DFT results

Q: What does r2SCAN+rVV10 give for MoAlSi (space group I4mm)?
A: The cell volume per atom is 14.2 Å^3/atom.

Q: What does r²SCAN give for HfN (space group P6$_{3}$/mmc, no. 194)?
A: The cell volume per atom is 11.6 Å^3/atom.
Experiment gives HfN (Fm-3m) a volume of 11.53 Å³/atom (diffraction).